First-principles data

| Crystal | Space group | System | Theory | Result | measured |
|---|---|---|---|---|---|
| F2OP | P2_1 | - | HSE | calculated smallest direct gap 7.19 eV | - |
| CdHf2S6Sr | P-31m | - | HSE | calculated smallest direct gap 2.66 eV | - |
| BaF8MgPb2 | P4mm | - | HSE | calculated smallest direct gap 5.98 eV; calculated density 6.54 g/cm3; energy relative to competing phases 17 meV atom⁻¹ | - |
| PbCl2·2H2O | P1 | no spin | r2SCAN+rVV10 | calculated smallest direct gap 4.37 eV | - |
| O2Te | P2_12_12_1 | - | r2SCAN+D4 | calculated smallest direct gap 3.64 eV | O2Te (alpha-O2Te (paratellurite), P41212): smallest direct gap = 3.79 eV (powder, diffuse reflectance spectroscopy) |
| Hf(AsO4)Cl | P4/n | - | HSE | calculated smallest direct gap 6.16 eV | - |
| La2MgPtO6 | P21/c | - | HSE | calculated smallest direct gap 3.90 eV | - |
| F6K2NiPd | P4/mmm | - | r2SCAN+U | calculated smallest direct gap 2.02 eV | - |